DFT results

HSE12s run on YGe3 (No. 63), +2% (100) biaxial strain finished: density of states within about 0.2 eV of the Fermi energy = 0.309 states/eV per atom
WC run on Ti4InN2S (No. 187), +2.4% (11-20) biaxial strain finished: density of states within about 0.2 eV of the Fermi energy = 0.552 states/eV per atom
HSE run on FePd3Ag (No. 63) finished: density of states within about 0.2 eV of the Fermi energy = 0.305 states/eV per atom, spin polarization near E_F = -38.23 %, maximum atom-resolved spin moment = 3.783 Bohr magnetons
PBEsol+SOC run on Cs2LiVI6 (No. 164) finished: density of states within about 0.2 eV of the Fermi energy = 0.686 states/eV per atom, maximum atom-resolved spin moment = 1.982 Bohr magnetons, max. abs. orbital moment on a single atom = 0.110 Bohr magnetons
GGA-PBEsol run on Sc4BiSe3 (No. 47), +1.2% uniaxial deformation along [010] finished: density of states within about 0.2 eV of the Fermi energy = 0.550 states/eV per atom, strain energy = 1.565 meV atom⁻¹, uniaxial normal stress (compression negative) = 2.071 GPa
r²SCAN run on Mg4Pt2PdAu (No. 166) finished: density of states within about 0.2 eV of the Fermi energy = 0.312 states/eV per atom, elastic modulus C11 = 183.4 GPa, elastic modulus C12 = 92.73 GPa, elastic modulus C13 = 67.51 GPa, elastic modulus C33 = 208.0 GPa, elastic modulus C44 = 21.68 GPa
r²SCAN run on Fe7Ni (Fm-3m) (remark: not the ground state; doubtful: the average over energy may be far from the value at the Fermi level itself, and can even change the other way) finished: density of states within about 0.2 eV of the Fermi energy = 0.901 states/eV per atom
r²SCAN run on TiTaGaC (No. 164) finished: density of states within about 0.2 eV of the Fermi energy = 0.278 states/eV per atom
rSCAN run on NbPt3 (Pmmn), +1% biaxial strain in the (100) plane finished: density of states within about 0.2 eV of the Fermi energy = 0.563 states/eV per atom
r2SCAN+rVV10 run on VGe2 (No. 180) finished: density of states within about 0.2 eV of the Fermi energy = 0.592 states/eV per atom
vdW-DF2 run on VCr2InB4 (No. 47) finished: density of states within about 0.2 eV of the Fermi energy = 0.535 states/eV per atom
GGA-PBEsol run on Cu2GeS3 (Imm2), +1.5% biaxial strain in the (001) plane finished: density of states within about 0.2 eV of the Fermi energy = 0.116 states/eV per atom, strain energy = 2.206 meV atom⁻¹, half-trace of the in-plane stress tensor (compression negative) = 1.352 GPa
HSE run on Nb3Ru (No. 223) finished: density of states within about 0.2 eV of the Fermi energy = 0.556 states/eV per atom
HSE run on Mo2Al3 (No. 139), 4.5 GPa finished: density of states within about 0.2 eV of the Fermi energy = 0.310 states/eV per atom
GGA-PBEsol run on La3B2C2N2 (No. 12), +0.5% (100) biaxial strain finished: density of states within about 0.2 eV of the Fermi energy = 0.226 states/eV per atom, strain energy = 0.390 meV atom⁻¹, half-trace of the in-plane stress tensor (compression negative) = 0.899 GPa
GGA-PBEsol run on Hf2Ge (No. 140), -1.6% (110) biaxial strain finished: density of states within about 0.2 eV of the Fermi energy = 0.404 states/eV per atom, half-trace of the in-plane stress tensor (compression negative) = -4.910 GPa
HSE run on Lu3PBi2 (No. 164), -0.75% (0001) biaxial strain finished: density of states within about 0.2 eV of the Fermi energy = 0.156 states/eV per atom
r2SCAN+SOC run on IrSb (No. 216) finished: density of states within about 0.2 eV of the Fermi energy = 0.596 states/eV per atom, average v_F = 7.141 10⁵ m/s, ΔE (vs. P63/mmc phase) = 422.6 meV atom⁻¹
LDA run on CoNi (No. 51) finished: density of states within about 0.2 eV of the Fermi energy = 1.060 states/eV per atom, average v_F = 2.584 10⁵ m/s, spin polarization near E_F = -71.66 %, maximum atom-resolved spin moment = 1.654 Bohr magnetons, magnetocrystalline anisotropy energy (MAE, easy axis positive) = -0.001 meV atom⁻¹, magnetocrystalline anisotropy constant K (K > 0 for an easy axis) = -0.011 MJ/m³ [experiment: Co0.5Ni0.5 (alloy, Fm-3m): magnetic anisotropy constant -0.0108 MJ/m³ (293 K, K1; composition in %); CoNi (alloy, Fm-3m): ordered moment 1.8 μB (for Co, neutron diffuse scattering)]
HSE12s+SOC run on Sr2ZrPt3Sb4 (No. 115), -2.4% (001) biaxial strain finished: density of states within about 0.2 eV of the Fermi energy = 0.388 states/eV per atom
HSE run on Ni2CuIn (Fm-3m) finished: density of states within about 0.2 eV of the Fermi energy = 0.426 states/eV per atom, average v_F = 7.117 10⁵ m/s
r²SCAN run on Sc4AgNi2Cd (R-3m), on the lattice of Sc4AgNi2Zn finished: density of states within about 0.2 eV of the Fermi energy = 0.659 states/eV per atom, G_VRH = 35.66 GPa, VRH Young's modulus = 97.16 GPa, elastic modulus C11 = 167.7 GPa, elastic modulus C12 = 96.15 GPa, elastic modulus C13 = 90.31 GPa
r2SCAN+rVV10 run on MnIrO4 (No. 10), +2% (100) biaxial strain (remark: doubtful) finished: density of states within about 0.2 eV of the Fermi energy = 0.317 states/eV per atom, spin polarization near E_F = 83.26 %, maximum atom-resolved spin moment = 2.912 Bohr magnetons, strain energy = 9.737 meV atom⁻¹, half-trace of the in-plane stress tensor (compression negative) = 6.900 GPa
LDA run on CdI2-type TiTe2 finished: density of states within about 0.2 eV of the Fermi energy = 0.512 states/eV per atom, average v_F = 4.006 10⁵ m/s
r²SCAN run on TaAl (No. 123) finished: density of states within about 0.2 eV of the Fermi energy = 0.383 states/eV per atom, average v_F = 6.159 10⁵ m/s
TM run on ZrOTe (No. 186) finished: density of states within about 0.2 eV of the Fermi energy = 0.271 states/eV per atom
MS2 run on MoIr3 (No. 194), -1.5% (0001) biaxial strain (remark: doubtful: the average over energy may be far from the value at the Fermi level itself, and can even change the other way) finished: density of states within about 0.2 eV of the Fermi energy = 0.568 states/eV per atom
LDA+SOC run on bcc Fe (No. 229), -2.4% strain along [111], no Poisson relaxation finished: density of states within about 0.2 eV of the Fermi energy = 1.023 states/eV per atom, maximum atom-resolved spin moment = 1.968 Bohr magnetons, max. abs. orbital moment on a single atom = 0.044 Bohr magnetons [experiment: unstrained Fe (Im-3m): ordered moment 2.2 μB (for Fe, polarized neutron diffraction)]
r2SCAN-L run on TiTa4Mn5 (P4/mmm) finished: density of states within about 0.2 eV of the Fermi energy = 0.593 states/eV per atom
BEEF-vdW run on CuZn4O5 (No. 71) finished: density of states within about 0.2 eV of the Fermi energy = 0.230 states/eV per atom, spin polarization near E_F = -79.42 %, maximum atom-resolved spin moment = 0.567 Bohr magnetons
WC run on LaCoZn3 (No. 221), 10 GPa finished: density of states within about 0.2 eV of the Fermi energy = 0.757 states/eV per atom, maximum atom-resolved spin moment = 0.000 Bohr magnetons
HISS run on WTa5Al2 (No. 115) finished: density of states within about 0.2 eV of the Fermi energy = 0.918 states/eV per atom